Computed values

| Crystal | Space group | Functional | Result | lab value |
|---|---|---|---|---|
| ordered Sc0.4In0.4Ga0.2N | R-3m | PET-OMAD-S (machine-learned potential) | Hill-averaged shear modulus GH 89.79 GPa; modulus of elasticity (Hill average) 232.9 GPa; elastic stiffness coefficient c11 353.2 GPa; elastic stiffness coefficient c12 137.4 GPa; elastic stiffness coefficient c13 94.84 GPa; elastic stiffness coefficient c33 359.9 GPa | - |
| Al5Bi2AsSe3 | Pmm2 | HSE06 | calculated energy band gap 1.08 eV | - |
| CsRbSe | F-43m | HSE06 | formation energy per atom -1.16 eV/atom | - |
| CaTa2O6 | P-31m | PET-OMAD-S (machine-learned potential) | incompressibility 109 GPa | - |
| rock-salt VC | Fm-3m | r2SCAN+rVV10 | density of states within about 0.4 eV of the Fermi energy 0.541 states/eV per atom | - |
| Pt4Ni | C2/m | optPBE-vdW | magnetic moment 0.30 μB/atom | - |
| Cs2GeCl2I2 | I4/mmm | r2SCAN | formation energy per atom -1.53 eV/atom | - |
| C15 LaNi2 | Fd-3m | r2SCAN | density 8.715 g/cm³; average nearest-neighbor distance 2.733 angstrom; cell length a 7.310 angstrom; average Ni-site bond length (6 nearest neighbors) 2.585 angstrom | a = 7.353 Å (diffraction) |
| HfFeIrZn | F-43m | PBEsol+SOC | density of states within about 0.2 eV of the Fermi energy 1.163 states/eV per atom; max. atomic spin moment ms 1.081 μ_B; maximum magnitude of the site-projected orbital moment 0.092 μ_B | - |
| Ge7C3 | Imm2 | r2SCAN+rVV10+SOC | density of states within about 0.2 eV of the Fermi energy 0.086 states/eV per atom | - |
| MoW2B6 | R-3m | PBEsol | formation energy per atom -0.21 eV/atom | - |
| Ag2ZnI4 | I-4 | HSE06 | Debye temperature (elastic) 113.1 K | - |